DFT results

When orthorhombic ordered Ge1.5Si1.5N4 in Imm2, no. 44 (-2% biaxial strain in the (001) plane) is calculated with DFT (PBEsol), the volume is 9.0 Å³/atom.
When rhombohedral Tl3AsSe3 in R3m, no. 160 (-2% biaxial strain in the (10-10) plane) is calculated with DFT (PBE), the volume is 31.0 Å³/atom. Measurements on unstrained Tl3AsSe3 (R3m) find a volume of 28.50 Å³/atom (diffraction).
We ran DFT (PBEsol) on cubic ordered Sn0.5Ge0.5 in F-43m, no. 216 and found that its volume is 28.5 Å³/atom.
When orthorhombic ordered Ba0.5Sr0.5TiO3 in Imm2, no. 44 (+0.75% biaxial strain in the (001) plane) is calculated with DFT (PBEsol), the volume is 12.4 Å³/atom.
We ran rev-vdW-DF2 on orthorhombic AgBiSCl2 in Cmcm, no. 63 and found that its volume is 23.9 Å³/atom. Experimentally, it has a volume of 24.02 Å³/atom (diffraction).
We ran GFN1-xTB (tight binding) on rhombohedral ordered In0.2Ga0.8P0.6As0.4 in R3m, no. 160 (-1% biaxial strain in the (10-10) plane) and found that its volume is 23.1 Å³/atom.
When orthorhombic ordered Sn0.25Si0.75O2 in Immm, no. 71 (-3% biaxial strain in the (001) plane) is calculated with rigid-ion Morse (force field), the volume is 8.9 Å³/atom.
When monoclinic TaSbO5 in P2/m, no. 10 (-1.2% biaxial strain in the (001) plane) is calculated with DFT (PBEsol), the volume is 12.1 Å³/atom.